MACE-MPA-0 (machine-learned potential) predicts that Ta6FeSb2 (P-62m) has an elastic tensor component C44 of 92.00 GPa, a VRH Poisson's ratio of 0.354, a polycrystalline longitudinal sound velocity of 4.621 km/s, a transverse sound velocity vt of the polycrystalline aggregate of 2.198 km/s and a Debye temperature from elastic constants of 280.9 K.
HSE06 hybrid DFT predicts that strontium molybdate (I4_1/a) (16 GPa) has a V/N of 12.6 Å3/atom. In the lab, SrMoO4 (I41/a) at ambient pressure shows a volume of 14.71 Å³/atom (diffraction).
N12 gives CaLa2GeO6 (R-3) a V/N of 12.9 Å3/atom.
mBEEF predicts that TiCo2CuAlGa (Pmm2) (Pmm2 configuration, 50% heteroatomic pairs) has a density of electronic states g(E) within roughly 0.4 eV on either side of the Fermi level of 0.564 states/eV per atom.
TASK predicts that PtS2Cl6 (P-1) has a theoretical energy gap of 2.37 eV.
DFT (PBEsol) predicts that HgN2 (C2/m) (0.5 GPa) has a lattice parameter a of 3.353 Å, a b-axis length of 5.574 Å, a c lattice constant of 7.261 Å, a crystal density of 5.615 g cm⁻³, an average nearest-neighbor distance of 1.819 Å and a minimum first-shell coordination distance d_min of Hg of 3.253 Å.
rSCAN predicts that lanthanum tantalate (I4_1/amd) has a me* of 0.72 m_0.
HSE06 hybrid DFT gives BaSn2Te3 (P-3m1) a lattice parameter a of 4.647 Å, a c lattice constant of 23.05 Å, a crystal density of 5.837 g cm⁻³, an average nearest-neighbor distance of 3.264 Å, a minimum first-shell coordination distance d_min of Te of 3.220 Å and a maximum first-shell bond length around tellurium of 3.458 Å.